MgMoF8 (P4/mcc, #124) by r2SCAN+rVV10 → volume 11.3 Å³ per atom
GaTiN2 (P3m1, #156) by r2SCAN meta-GGA → volume 10.4 Å³ per atom
Sn7Ge3 (P21) by r2SCAN meta-GGA → volume 31.3 Å³ per atom
RuPd3P5 (Pc, #7) by r2SCAN+rVV10 → volume 15.6 Å³ per atom
ZnPtO2 (R-3m, #166) by r2SCAN meta-GGA → volume 11.3 Å³ per atom
Co2Be (I4/mmm, #139) by r2SCAN meta-GGA → volume 9.3 Å³ per atom
Mo3N4 (Pbcm, #57) by r2SCAN meta-GGA → volume 10.9 Å³ per atom
MnFeSc2O6 (P31m) by r2SCAN+U → volume 11.1 Å³ per atom
YCoAl4 (Pmma, #51) by r2SCAN meta-GGA → volume 16.8 Å³ per atom
MgBe2P2 (P-3m1) by r2SCAN meta-GGA → volume 14.3 Å³ per atom
Sr3LaWN5 (P21/m, #11) by r2SCAN meta-GGA → volume 17.8 Å³ per atom
Nb3V2N6 (P63/mcm, #193) by DFT (PBEsol) → volume 10.0 Å³ per atom
Ba2PI (R-3m, #166) by r2SCAN meta-GGA → volume 40.8 Å³ per atom
NaSb2Si2O6N (R32, #155) by r2SCAN meta-GGA → volume 15.1 Å³ per atom
TeO3 (tellurium(VI) oxide) (Fddd, #70) by r2SCAN meta-GGA → volume 14.0 Å³ per atom [experiment: TeO3 (R-3c): volume = 11.27 Å³/atom (diffraction)]
MgSb2SiTe6 (P-1) by r2SCAN+rVV10 → volume 31.5 Å³ per atom
AgAl3O5 (P-6m2, #187) by r2SCAN meta-GGA → volume 10.0 Å³ per atom
Al4Ge3 (Imm2, #44) by r2SCAN meta-GGA → volume 21.6 Å³ per atom
FrRaHgSb (F-43m, #216) by r2SCAN meta-GGA → volume 43.0 Å³ per atom
SnMo2O6 (Pmn21, #31) by r2SCAN+U+rVV10 → volume 11.7 Å³ per atom
Al2B5 (Pmmm, #47), no spin by r2SCAN meta-GGA → volume 8.8 Å³ per atom
LaCu5Si (P-1, #2) by r2SCAN meta-GGA → volume 15.8 Å³ per atom
ErFe4Ge2 (P42/mnm) by r2SCAN meta-GGA → volume 15.0 Å³ per atom
ZnCrRhO4 (Imma, #74) by r2SCAN+U → volume 10.7 Å³ per atom